Simulation summary

triclinic Au₅Ag₂In₆Sb₂ (No. 1), substitutional lead on the indium site (site 4 of 6), substituted fraction x = 1/12 by r²SCAN => unit cell dimension a 4.547 Å, lattice parameter b 6.688 Å, c-axis lattice parameter 12.40 Å, ⟨d_NN⟩ (dopant site, 10-fold coordination) 3.186 Å, ΔV_atom/V_atom 1.056 %
tetragonal BaAuZnGa₂ (No. 119) by r²SCAN => unit cell dimension a 4.622 Å, c-axis lattice parameter 10.53 Å, theoretical density 7.959 g/cm³, mean NN distance 2.818 Å, minimum distance between any two atoms 2.647 Å
Ni2Ag2In5Bi (P3m1) by r²SCAN => unit cell dimension a 4.536 Å, c-axis lattice parameter 11.87 Å, theoretical density 8.759 g/cm³, mean NN distance 2.764 Å, minimum distance between any two atoms 2.631 Å
tetragonal Zr₂Ag (No. 139), substitutional indium on the silver site, doped with 11.1% indium by GGA-PBEsol => unit cell dimension a 3.182 Å, c-axis lattice parameter 12.22 Å, ⟨d_NN⟩ (dopant site, 12-fold coordination) 3.056 Å, ΔV_atom/V_atom 0.633 %
monoclinic In₅GaP₅As (No. 8), substitutional sulfur on the phosphorus site (site 5 of 5), substituted fraction x = 1/15 by r²SCAN => unit cell dimension a 15.32 Å, lattice parameter b 4.184 Å, c-axis lattice parameter 9.871 Å, ⟨d_NN⟩ (dopant site, 4-fold coordination) 2.607 Å, ΔV_atom/V_atom 0.782 %
tetragonal CuAl₄ (No. 139), substitutional germanium on the aluminum site (next to 12 Al), substituted fraction x = 1/20 by r²SCAN => unit cell dimension a 2.806 Å, c-axis lattice parameter 18.86 Å, ⟨d_NN⟩ (dopant site, 12-fold coordination) 2.849 Å, ΔV_atom/V_atom 0.455 %
monoclinic CsRbHOCl (No. 8) by r²SCAN => unit cell dimension a 13.41 Å, lattice parameter b 4.363 Å, c-axis lattice parameter 4.588 Å
orthorhombic NiCu₃O₆ (No. 65), substitutional cadmium on the copper site (site 1 of 2), substituted fraction x = 1/9 by r²SCAN => unit cell dimension a 7.421 Å, lattice parameter b 9.653 Å, c-axis lattice parameter 2.848 Å, ⟨d_NN⟩ (dopant site, 4-fold coordination) 2.048 Å, ΔV_atom/V_atom 4.668 %
tetragonal RbSn₂Br₅ (No. 140) by HSE => unit cell dimension a 8.514 Å, c-axis lattice parameter 15.38 Å, theoretical density 4.304 g/cm³, mean NN distance 2.894 Å, mean interatomic distance between rubidium and its 10 nearest neighbouring atoms 3.718 Å [lab value: a = 8.433, c = 14.735 Å (tetragonal, (NH4)Pb2Br5 type, 295 K, neutron powder diffraction)]
Mg3Al13 (Amm2), Cd substituting for Mg (next to 10 Al and 2 Mg), 1 in 6 by r²SCAN => unit cell dimension a 8.158 Å, lattice parameter b 8.173 Å, c-axis lattice parameter 8.158 Å, ⟨d_NN⟩ (dopant site, 12-fold coordination) 2.917 Å, ΔV_atom/V_atom 0.152 %
tetragonal HfPd₉Zn₂ (No. 123), substitutional magnesium on the zinc site, substituted fraction x = 1/4 by r²SCAN => unit cell dimension a 3.933 Å, c-axis lattice parameter 11.71 Å, ⟨d_NN⟩ (dopant site, 12-fold coordination) 2.782 Å, ΔV_atom/V_atom 0.712 %
cubic ScTaAl₄ (No. 216), substitutional lanthanum on the scandium site, substituted fraction x = 1/4 by r²SCAN => unit cell dimension a 7.439 Å, ⟨d_NN⟩ (dopant site, 16-fold coordination) 3.186 Å, ΔV_atom/V_atom 3.656 %
tetragonal UGeO₄ (No. 88) by GGA-PBEsol => unit cell dimension a 5.089 Å, c-axis lattice parameter 11.00 Å, theoretical density 8.736 g/cm³, mean NN distance 1.873 Å, mean interatomic distance between germanium and its 4 nearest neighbouring atoms 1.785 Å [lab value: a = 5.084, c = 11.226 Å (scheelite)]
rhombohedral Sr₃WO₆ (No. 148), substitutional tantalum on the tungsten site (site 1 of 2), substituted fraction x = 1/4 by r²SCAN => unit cell dimension a 9.878 Å, c-axis lattice parameter 11.54 Å, ⟨d_NN⟩ (dopant site, 6-fold coordination) 2.002 Å, ΔV_atom/V_atom 0.878 %
monoclinic GaAlAs₂ (No. 6) by r²SCAN => unit cell dimension a 6.946 Å, lattice parameter b 4.014 Å, c-axis lattice parameter 9.824 Å
Ge4Si (Cm) by r²SCAN => unit cell dimension a 13.18 Å, lattice parameter b 3.975 Å, c-axis lattice parameter 9.734 Å